Simulation summary

Task: estimate the r²SCAN result for ZrMn₂Ge₂ [I4/mmm].
Answer: mean atomic volume 15.7 Å³ per atom

Task: estimate the HSE result for SbAs₃S₆ [P1].
Answer: calculated Eg^dir 2.81 eV

Q: What does r2SCAN+rVV10 give for NiMnCl₆ [R-3]?
A: The magnetic moment per atom is 0.00 Bohr magnetons per atom.

Q: What does r²SCAN give for Li₄ScCoSn₂ [R3m]?
A: The calculated bandgap is 0.00 eV.

Task: estimate the r²SCAN result for HfIr [Cmcm].
Answer: ΔEf -1.05 eV atom⁻¹
Experimentally, HfIr (phase not stated) has a formation enthalpy of -196.1 kJ/mol, or -1.016 eV/atom (crystal structure not reported).

Q: What does r²SCAN give for Cs₃Ag₃P₂ [P6₃/mmc]?
A: The mean atomic volume is 33.3 Å³ per atom.

Q: What does r²SCAN give for La₂AlMoO₆ [P2₁/c]?
A: The magnetic moment per atom is 0.30 Bohr magnetons per atom.

Task: estimate the r²SCAN result for MnMoN2 [R3m].
Answer: magnetic moment per atom 0.00 Bohr magnetons per atom

Q: What does GGA-PBE give for CuS [Fm-3m]?
A: The energy relative to competing phases is 124 meV/atom.

Task: estimate the r²SCAN result for ilmenite-type CuVO₃ [R-3].
Answer: mass density 5.47 g/cm3, energy relative to competing phases -4 meV/atom and cohesive energy (E_coh) 5.33 eV atom⁻¹

Task: estimate the r²SCAN result for Fe₃Co₃Pd₂ [R-3m].
Answer: mean atomic volume 12.6 Å³ per atom

Task: estimate the r²SCAN result for V₃Ni₅B₁₂ [Pm].
Answer: mass density 6.10 g/cm3, energy relative to competing phases 49 meV/atom, cohesive energy (E_coh) 6.00 eV atom⁻¹ and density of states at the Fermi energy 0.29 per eV per atom

Task: estimate the HSE result for BaB2O2F4 [C2].
Answer: calculated Eg^dir 8.39 eV and mass density 3.76 g/cm3

Task: estimate the the RPA on formation and cohesion (on PBEsol's orbitals) result for YPt2Al [P63/mmc].
Answer: formation energy in the random phase approximation -1.21 eV atom⁻¹

Q: What does an optimally tuned hybrid give for LiBO₂ [Pna2₁]?
A: The calculated bandgap is 12.00 eV.
Experimentally, LiBO2 (P21/c) has an optical gap of 7.56 eV (vacuum-UV transmission cutoff).

Q: What does r2SCANh give for NaAlS₂ [I-42d]?
A: The magnetic moment per atom is 0.00 Bohr magnetons per atom.

Task: estimate the r²SCAN result for Bi₂SnS₅ [Pbam].
Answer: magnetic moment per atom 0.00 Bohr magnetons per atom

Q: What does r²SCAN give for Ba₂IrH₅ [Pmn2₁]?
A: The mean atomic volume is 16.5 Å³ per atom.

Task: estimate the HSE result for CsCoSnO4 [Pmmn].
Answer: B (HSE06) 81 GPa, modulus of rigidity from HSE06 33 GPa and Young's modulus calculated with HSE06 87 GPa

Task: estimate the r2SCAN+rVV10 result for OsSbSe [P21/c].
Answer: magnetic moment per atom 0.00 Bohr magnetons per atom

Q: What does GGA-PBE give for UNb₃ [P4/mmm]?
A: The mean atomic volume is 19.1 Å³ per atom.

Task: estimate the r2SCAN+rVV10 result for CsLuI₂Cl₂ [P2/c].
Answer: ΔEf -2.10 eV atom⁻¹

Task: estimate the r²SCAN result for RbNa₂ScF₆ [R3].
Answer: ΔEf -3.52 eV atom⁻¹

Task: estimate the r²SCAN result for NiBeB [Pnma] (without spin polarization).
Answer: ΔEf -0.20 eV atom⁻¹